Calculated properties

Within optB88-vdW, ScAgZn₂ in Fm-3m is found to have an E_f of -0.29 eV per atom. LaZnSi in Pmmm was studied in HSE06 hybrid DFT (remark: doubtful: it includes the strain energy of another functional's geometry), where its E_f equals -0.69 eV per atom. HfRhSi2 in Pmn21 was studied in TM, where its E_f equals -0.86 eV per atom. Be₂CuAlTe₄ in I-42m was studied in PET-OMat-S (machine-learned potential), where its E_f equals -0.35 eV per atom. Within GAM, La₃SeS₂ in P-3m1 is found to have an E_f of -1.71 eV per atom. Within PBEsol+D3(BJ), ordered In₀.₂₅Ga₀.₇₅P in R3m (remark: doubtful: it includes the strain energy of another functional's geometry) is found to have an E_f of -0.28 eV per atom. Within DFT-LDA, SrIr₂As₂ in I4/mmm (remark: doubtful: it includes the strain energy of another functional's geometry) is found to have an E_f of -0.60 eV per atom. Within rVV10, TiSn3S3Se5 in P3m1 is found to have an E_f of -0.55 eV per atom. Mo₂SnC in P-6m2 was studied in DFT (PBEsol), where its E_f equals 0.13 eV per atom. Within HSE06 hybrid DFT, BaLa in Cmmm is found to have an E_f of 0.22 eV per atom. Within HSE06 hybrid DFT, Co2AlGe in P4/mmm is found to have an E_f of -0.29 eV per atom. MnCu₈ in I4/mmm was studied in DFT (PBEsol) (remark: not the ground state), where its E_f equals 0.06 eV per atom. Bi₄O₄TeS in Cmmm was studied in OFR2, where its E_f equals -0.98 eV per atom. Within r2SCAN-L, YHfAg₄ in Cmmm (remark: doubtful: it includes the strain energy of another functional's geometry) is found to have an E_f of -0.10 eV per atom. Ba₂Ag₃In in Cm was studied in BLYP (remark: doubtful: it includes the strain energy of another functional's geometry), where its E_f equals -0.39 eV per atom. CsNbF3 in Pm-3m was studied in r2SCAN meta-GGA, where its E_f equals -2.33 eV per atom. β-Ga₂O₃ in C2/m was studied in SevenNet-0 (machine-learned potential), where its E_f equals -1.89 eV per atom. In the lab, Ga2O3 (C2/m) shows a formation enthalpy of -1089 kJ/mol (298 K, Kubaschewski thermochemical tables). Within DFT (PBEsol), ordered In₀.₄Ga₀.₂Al₀.₄P in I-4m2 is found to have an E_f of -0.38 eV per atom. La₄AsPBr₄ in C2/m was studied in HSE06+D3(BJ), where its E_f equals -2.15 eV per atom. Within r2SCAN+rVV10, Hf₃TaPd₂ in P4mm is found to have an E_f of -0.41 eV per atom. GaAl2B2P5 in Imm2 was studied in BEEF-vdW (remark: doubtful: it includes the strain energy of another functional's geometry), where its E_f equals -0.30 eV per atom. EuMn₂P₂ in P-3m1 was studied in HSE06 hybrid DFT (remark: doubtful), where its E_f equals -0.90 eV per atom. Nb₂BAs in P6₃/mmc was studied in PET-OMAD-S (machine-learned potential), where its E_f equals -0.74 eV per atom. Within WC, NbMoSi4 in P4/mmm is found to have an E_f of -0.54 eV per atom. Within DFT (PBEsol), AgGa₂Ge in P4/mmm is found to have an E_f of 0.10 eV per atom. Within HSE06 hybrid DFT, AgZn₂Al in I-4m2 is found to have an E_f of 0.03 eV per atom. Ba2MgCd3Sb4 in C222 was studied in MACE-MPA-0 (machine-learned potential), where its E_f equals -0.55 eV per atom. Sc₃AlO in Pm-3m was studied in r2SCAN meta-GGA, where its E_f equals -1.59 eV per atom. Within DFT-LDA, Bi₂SnTe in I-42d (remark: doubtful: it includes the strain energy of another functional's geometry) is found to have an E_f of 0.29 eV per atom. Within DFT (PBEsol), Sb₂SO₆ in C2/c is found to have an E_f of -1.36 eV per atom. Within DFT (PBEsol), Sc2SbS in P-6m2 is found to have an E_f of -1.39 eV per atom. Ag2HgSiS2Te2 in Fmm2 was studied in SOGGA, where its E_f equals -0.15 eV per atom.